Relaxed structures from a DFT study of interstitial Ag in AlN (P63mc)

They can include metastable forms and reference structures, such as a clean host or a free molecule. Learned potentials proposed many of the starting structures, and made any amorphous part.

A periodic cell (AgAl32N32, charge -1), relaxed in r2SCAN with forces of up to 0.21 eV/Å left:
65
Lattice="7.7677 2.6908 -4.9791 -1.5535 8.0724 -4.9791 7.7677 2.6908 4.9791" pbc="T T T"
N 4.774 9.957 -8.442
N 7.727 9.886 -8.109
Al 6.115 9.015 -7.542
Ag 3.018 9.017 -6.488
N 4.589 6.34 -5.585
N 7.714 6.319 -5.604
N 6.132 9.015 -5.585
N 9.185 8.954 -5.641
N 10.842 11.688 -5.59
Al 10.851 9.727 -5.323
Al 12.547 12.662 -5.332
Al 7.708 4.541 -5
Al 6.16 7.216 -5.035
Al 9.25 7.212 -5
Al 7.71 9.891 -5.015
Al 3.079 7.154 -4.763
Al 4.667 9.914 -4.77
N 3.061 9.003 -4.433
Al 10.819 11.713 -3.656
N 10.86 9.74 -3.457
N 1.501 4.492 -3.118
N 4.625 4.458 -3.123
N 7.67 4.525 -3.112
N 6.188 7.199 -3.143
N 12.4 7.215 -3.131
N 9.244 7.253 -3.112
N 7.781 9.924 -3.123
N 13.94 9.898 -3.103
N 10.687 4.604 -2.828
N 3.082 7.039 -2.831
N 4.771 9.968 -2.829
Al 3.07 3.541 -2.565
Al 6.145 3.513 -2.552
Al 3.074 8.995 -2.598
Al 12.346 9.044 -2.562
Al 9.358 9.077 -2.553
Al 9.169 3.585 -2.521
Al 1.445 6.241 -2.507
Al 4.709 6.219 -2.513
Al 7.736 6.306 -2.519
Al 10.81 6.428 -2.522
Al 6.298 8.97 -2.516
N 9.175 3.555 -0.676
N 4.742 6.235 -0.665
N 10.839 6.436 -0.677
N 13.936 6.419 -0.665
N 6.303 8.935 -0.667
N 1.515 0.962 -0.593
N 3.04 3.604 -0.593
N 6.174 3.559 -0.599
N 7.759 6.293 -0.624
N 9.335 9.034 -0.6
Al 10.683 4.605 -0.382
Al 4.63 4.478 -0.037
Al 7.715 4.505 -0.027
Al 6.214 7.185 -0.023
Al 9.286 7.224 -0.027
Al 12.387 7.226 -0.036
Al 7.767 9.91 -0.037
Al 3.008 1.862 0.203
N 10.668 4.613 1.481
N 7.743 4.542 1.861
Al 9.349 3.658 2.413
Al 6.201 3.714 2.469
Al 7.728 6.312 2.46

A periodic cell (AgAl32N32, atomic moments summing to 0.7 μB), relaxed in r2SCAN with forces of up to 0.17 eV/Å left:
65
Lattice="7.7677 2.6908 -4.9791 -1.5535 8.0724 -4.9791 7.7677 2.6908 4.9791" pbc="T T T"
N 4.728 9.942 -8.388
N 7.726 9.892 -8.104
Al 6.128 9.014 -7.539
Ag 2.946 8.915 -6.548
N 4.59 6.338 -5.588
N 7.715 6.321 -5.606
N 6.129 9.015 -5.594
N 9.197 8.956 -5.626
N 10.846 11.693 -5.599
Al 10.847 9.734 -5.304
Al 12.552 12.67 -5.324
Al 7.721 4.546 -5.006
Al 6.161 7.216 -5.032
Al 9.254 7.203 -5.005
Al 7.706 9.889 -5.012
Al 3.084 7.125 -4.754
Al 4.673 9.918 -4.791
N 3.06 9.002 -4.532
Al 10.852 11.724 -3.721
N 10.856 9.804 -3.391
N 1.501 4.497 -3.121
N 4.627 4.469 -3.119
N 7.685 4.523 -3.116
N 6.186 7.201 -3.137
N 9.256 7.243 -3.115
N 12.394 7.216 -3.127
N 7.772 9.921 -3.121
N 13.94 9.902 -3.104
N 4.75 9.961 -2.857
N 10.708 4.593 -2.846
N 3.08 7.061 -2.844
Al 6.157 3.543 -2.555
Al 3.065 3.572 -2.56
Al 3.072 8.999 -2.639
Al 12.36 9.035 -2.555
Al 9.336 9.051 -2.556
Al 9.183 3.588 -2.51
Al 1.447 6.248 -2.5
Al 4.706 6.231 -2.504
Al 7.736 6.307 -2.522
Al 10.815 6.415 -2.507
Al 6.284 8.972 -2.515
N 9.188 3.568 -0.655
N 10.835 6.42 -0.654
N 13.946 6.414 -0.659
N 6.295 8.949 -0.658
N 1.531 0.963 -0.605
N 3.047 3.596 -0.604
N 6.168 3.556 -0.613
N 4.724 6.241 -0.647
N 7.753 6.297 -0.627
N 9.337 9.036 -0.607
Al 10.69 4.601 -0.346
Al 4.629 4.475 -0.037
Al 7.705 4.51 -0.035
Al 6.211 7.19 -0.021
Al 9.277 7.229 -0.031
Al 12.392 7.227 -0.031
Al 7.772 9.914 -0.036
Al 2.997 1.876 0.207
N 10.741 4.579 1.57
N 7.74 4.544 1.854
Al 9.322 3.652 2.412
Al 6.198 3.709 2.467
Al 7.726 6.316 2.459

A periodic cell (AgAl32N32, charge +3, atomic moments summing to 1.6 μB), relaxed in r2SCAN with forces of up to 0.14 eV/Å left:
65
Lattice="7.7677 2.6908 -4.9791 -1.5535 8.0724 -4.9791 7.7677 2.6908 4.9791" pbc="T T T"
N 4.627 9.883 -7.823
N 7.822 9.877 -7.819
Al 3.061 8.944 -7.391
Al 6.222 8.952 -7.445
N 4.617 6.222 -5.578
N 7.819 6.225 -5.572
N 3.064 8.939 -5.514
N 9.372 8.941 -5.518
N 10.885 11.665 -5.525
N 6.214 8.931 -5.414
Al 6.215 6.981 -5.11
Al 4.572 9.93 -5.143
Al 7.86 9.919 -5.146
Al 4.613 4.465 -4.946
Al 7.78 4.489 -4.911
Al 3.109 7.15 -4.935
Al 9.331 7.157 -4.935
Al 10.892 9.869 -4.937
Al 0.13 7.148 -4.702
Al 12.3 12.542 -4.707
Al 6.213 8.836 -3.492
N 6.218 7.076 -3.179
N 1.569 4.485 -3.061
N 4.667 4.491 -3.06
N 12.354 7.206 -3.094
N 4.633 9.884 -3.15
N 7.788 9.882 -3.15
N 7.777 4.476 -3.04
N 10.879 4.486 -3.049
N 3.128 7.177 -3.045
N 9.297 7.177 -3.047
N 10.843 9.883 -3.045
N 13.975 9.828 -2.947
Al 0.047 3.58 -2.469
Al 3.124 3.604 -2.466
Al 4.674 6.284 -2.47
Al 7.763 6.282 -2.463
Al 10.842 6.283 -2.468
Al 12.364 8.964 -2.472
Al 6.21 3.648 -2.43
Al 9.333 3.639 -2.422
Al 1.631 6.242 -2.417
Al 3.103 8.953 -2.449
Al 9.314 8.95 -2.445
Ag 6.207 10.22 -1.612
N 1.545 0.829 -0.566
N 3.099 3.566 -0.574
N 13.985 6.233 -0.566
N 4.67 6.298 -0.571
N 7.755 6.295 -0.565
N 10.865 6.277 -0.58
N 6.202 3.647 -0.55
N 9.326 3.639 -0.544
N 9.308 8.966 -0.54
Al 3.11 1.799 0.047
Al 4.619 4.509 -0.002
Al 7.764 4.512 0.015
Al 10.887 4.512 0.009
Al 9.319 7.166 0.022
Al 6.212 7.093 0.103
N 6.212 8.948 0.073
N 7.764 4.488 1.912
N 10.924 4.521 1.902
Al 6.116 3.697 2.409
Al 9.402 3.684 2.409

A periodic cell (AgAl78N78, charge +3, atomic moments summing to 1.5 μB), relaxed in r2SCAN:
157
Lattice="10.8748 2.6908 4.9791 6.2141 5.3816 -9.9581 -1.5535 8.0724 9.9581" pbc="T T T"
Al 7.799 6.254 -7.48
N 4.612 6.226 -5.599
N 7.819 6.23 -5.597
N 10.884 6.268 -5.558
N 6.218 8.934 -5.43
Al 6.215 6.956 -5.113
Al 9.34 7.155 -4.967
Al 12.428 7.169 -4.964
Al 4.635 4.451 -4.944
Al 6.215 8.829 -3.505
N 6.214 7.069 -3.187
N 7.798 9.886 -3.17
N 4.65 4.475 -3.052
N 7.772 4.486 -3.051
N 9.312 7.179 -3.068
N 12.427 7.17 -3.066
N 15.541 7.151 -3.085
N 10.866 9.861 -3.059
N 13.971 9.853 -3.072
Al 3.099 3.59 -2.457
Al 6.217 3.593 -2.47
Al 4.657 6.261 -2.475
Al 7.776 6.269 -2.472
Al 10.874 6.279 -2.466
Al 13.973 6.269 -2.47
Al 9.34 8.948 -2.457
Al 15.505 8.94 -2.509
Al 12.423 8.954 -2.47
Ag 6.214 10.251 -1.651
N 1.549 0.887 -0.564
N 3.101 3.586 -0.556
N 6.213 3.586 -0.571
N 4.672 6.277 -0.58
N 7.761 6.285 -0.577
N 10.866 6.285 -0.568
N 13.969 6.27 -0.573
N 9.32 8.964 -0.561
N 12.423 8.959 -0.572
N 4.669 11.616 -0.606
N 7.76 11.616 -0.598
N 10.869 11.644 -0.573
N 13.95 11.639 -0.589
Al 3.113 1.791 0.008
Al 1.556 4.481 0.038
Al 4.662 4.475 0.011
Al 7.763 4.486 0.017
Al 10.867 4.497 0.019
Al 3.118 7.164 0.024
Al 9.321 7.162 0.038
Al 12.421 7.169 0.026
N 6.215 8.936 -0.018
Al 13.969 9.844 0.013
Al 10.892 9.854 0.032
Al 6.214 12.582 0.049
Al 9.352 12.562 0.021
Al 12.408 12.557 0.015
Al 6.217 7.083 0.09
Al 4.533 9.841 0.22
Al 7.897 9.839 0.229
N 15.505 12.576 1.804
N 3.114 1.782 1.901
N 4.664 4.488 1.908
N 7.758 4.502 1.919
N 10.868 4.489 1.926
N 3.123 7.186 1.923
N 9.325 7.177 1.939
N 12.426 7.172 1.929
N 10.886 9.857 1.932
N 13.993 9.865 1.914
N 6.22 12.527 1.917
N 9.318 12.548 1.909
N 12.433 12.553 1.915
N 0.001 1.774 1.954
N 1.553 4.479 1.973
N 6.221 7.153 1.984
N 4.626 9.881 2.049
N 7.819 9.873 2.059
Al 3.137 3.568 2.477
Al 6.214 3.587 2.499
Al 9.301 3.622 2.504
Al 1.561 6.306 2.479
Al 4.656 6.265 2.527
Al 7.787 6.274 2.546
Al 10.879 6.28 2.528
Al 6.219 8.963 2.54
Al 12.438 8.959 2.521
Al 10.874 11.65 2.512
Al 13.963 11.64 2.513
Al 9.325 14.347 2.504
Al 12.395 14.35 2.496
Al 9.369 8.946 2.587
Al 3.07 8.964 2.563
Al 4.655 11.681 2.562
Al 7.783 11.675 2.567
N 3.143 3.568 4.384
N 6.222 3.577 4.399
N 9.331 3.572 4.408
N 1.567 6.326 4.387
N 4.667 6.267 4.416
N 7.785 6.272 4.441
N 10.879 6.27 4.442
N 3.099 8.985 4.437
N 6.216 8.965 4.432
N 12.44 8.963 4.428
N 4.663 11.679 4.439
N 7.781 11.656 4.44
N 10.874 11.654 4.405
N 13.984 11.656 4.409
N 12.427 14.339 4.392
N 9.342 8.95 4.47
Al 1.658 4.549 4.822
Al 4.688 4.476 5
Al 7.765 4.472 4.992
Al 10.873 4.479 5.01
Al 3.147 7.204 4.976
Al 6.222 7.173 5
Al 9.332 7.162 5.04
Al 1.543 9.874 5.013
Al 4.668 9.874 5.004
Al 7.773 9.859 5.007
Al 10.888 9.871 5.011
Al 6.236 12.531 5.023
Al 9.331 12.556 5.012
Al 12.409 12.552 4.997
Al 13.948 15.242 4.989
N 0 7.194 6.868
N 3.174 7.218 6.87
N 6.221 7.174 6.897
N 1.55 9.867 6.912
N 4.67 9.881 6.898
N 7.764 9.872 6.904
N 10.883 9.882 6.906
N 9.322 12.564 6.902
N 12.427 12.554 6.892
N 9.334 7.166 6.969
Al 1.648 6.401 7.375
Al 4.688 6.272 7.486
Al 7.747 6.257 7.461
Al 10.883 6.253 7.482
Al -0.006 8.999 7.492
Al 3.127 9.006 7.479
Al 6.212 8.971 7.476
Al 9.321 9.002 7.455
Al 7.77 11.669 7.484
Al 10.87 11.679 7.488
N 3.1 8.954 9.375
N 6.204 8.96 9.377
N 9.311 9.02 9.365
N 7.762 11.683 9.38
N 10.869 11.682 9.386
Al 9.224 7.241 9.794
Al 7.725 9.903 9.932
Al 10.875 9.904 9.933
Al 4.655 9.867 9.968
N 7.699 9.912 11.835
N 4.647 9.866 11.864
Al 9.223 9.09 12.343
